Computed values

Compound & Space group & Case & Theory & Remark & Result & measured \\
\hline
YInSe3 (010) surface & P21/m & 6.2 Å thick & HSE06 & - & electron affinity 3.3 eV & - \\
HfTa3Nb2N6 & P3m1 & neutral missing Hf atom, supercell size: 48 atoms & BEEF-vdW & - & density of states within about 0.4 eV of the Fermi energy 0.249 states/eV per atom & - \\
Sc3RuGa2Al3 & P-62m & - & HISS & - & density of states within about 0.4 eV of the Fermi energy 0.380 states/eV per atom & - \\
SrMg2Rh & Cmcm & Li on the Mg site, substitution level 1/16 & SG4 & doubtful: it includes the strain energy of another functional's geometry & substitution energy 0.4 eV & - \\
KSrRhH6 & F-43m & neutral missing Rh atom, 36-site supercell, all Δμ = 0 relative to the elemental phases & LDA & doubtful: it includes the strain energy of another functional's geometry & formation energy 4.7 eV & - \\
VCr2Pt8 (001) surface & Immm & 17.3 Å thick & r2SCAN & - & density of states within about 0.2 eV of the Fermi energy 0.667 states/eV per atom; spin polarisation in the vicinity of the Fermi level 34.39 %; largest local magnetic moment (spin contribution) 3.390 μ_B & - \\
Sn3Ge4C (11-20) surface & P3m1 & 10.1 Å thick & r2SCAN+rVV10 & - & surface formation energy 0.7 J m⁻² & - \\
Ti3MoSi4 (110) surface & Cmc21 & 11.7 Å thick & HISS+SOC & - & WF 4.7 eV & - \\
CmPd3 & - & (111) slab, roughly 7 Å in thickness, hafnium in place of the outermost curium & PBEsol & - & magnetic moment 0.6 μB/atom & - \\
Nb2VSi2 (101) surface & P4/mbm & 12.4 Å thick & BEEF-vdW & doubtful: it includes the strain energy of another functional's geometry & surface formation energy 2.6 J m⁻² & - \\
Ca4Al2N & I41/amd & (110) surface, 8.5 Å film & HSE06 & - & density of states within about 0.2 eV of the Fermi energy 0.303 states/eV per atom & - \\
β-Li3TaO4 & - & Pd on the Li site (site 1 of 3), substitution level 1/12 & r2SCAN+rVV10 & doubtful & calculated largest energy gap near the Fermi level 1.008 eV & undoped Li3TaO4 (C2/c): smallest direct gap 4.85 eV (diffuse reflectance) \\
L10 PtMn & - & Cr on the Pt site, substitution level 1/16 & PBEsol & - & density of states within about 0.4 eV of the Fermi energy 0.675 states/eV per atom; spin polarisation in the vicinity of the Fermi level 6.99 %; net magnetic moment of the simulation cell (spin only) 3.729 μ_B; largest local magnetic moment (spin contribution) 3.478 μ_B & - \\
Sr2ZnO2I2 & I4/mmm & - & MACE-MPA-0+D3(BJ) (machine-learned potential) & - & Voigt–Reuss–Hill shear modulus 26.94 GPa; Young's modulus (Voigt–Reuss–Hill average) 64.43 GPa; C11 95.92 GPa; C12 50.64 GPa; C13 14.16 GPa; C33 32.43 GPa & - \\
TaCu4Zn5 & P4/mmm & neutral Cu-on-Ta antisite defect, 40-site supercell, all Δμ = 0 relative to the elemental phases & BEEF-vdW & doubtful: it includes the strain energy of another functional's geometry & formation energy 0.3 eV & - \\
Hf3Ti2S10 & C2/m & - & HSE06+D3(BJ) & - & calculated minimum vertical band gap 1.264 eV & - \\